Calculated properties

[GGA-PBEsol] NiCuSb2 [P-3m1]: V/N = 18 Å^3/atom; vs lab value: volume = 18.26 Å³/atom (diffraction)
[PBE+D3(BJ)] CsRbGa2S4 [C2], neutral rubidium antisite on the cesium site (Rb_Cs), 32-atom cell: theoretical largest eigenvalue gap in the neighborhood of the Fermi level = 2.887 eV, theoretical HOMO-LUMO energy gap ΔE_HL = 2.887 eV
[HSE06@PBE] Ca4PAsI2 [C2/m]: theoretical E_g = 2.4 eV
[LDA] tetragonal tungsten disilicide [I4/mmm], vanadium substituting for tungsten, 20% V: electronic density of states near the Fermi level (within about 0.4 eV) = 0.227 states/eV per atom
[r²SCAN] RuGeS [Pmn21]: heat of formation = -0.5 eV atom⁻¹
[PW91] hcp ruthenium [P6_3/mmc], (10-10) facet, 11.8 Å film (remark: doubtful: it includes the strain energy of another functional's geometry): surface energy = 2.9 J/m²
[vdW-DF2] chalcopyrite magnesium silicon arsenide [I-42d], phosphorus substituting for arsenic (P_As), 1 in 16 (remark: doubtful: it includes the strain energy of another functional's geometry): substitution energy E_sub = -0.3 eV
[LDA] LiFeSSe [P3m1], (11-20) facet, 3.5 Å film (remark: doubtful): WF = 4.9 eV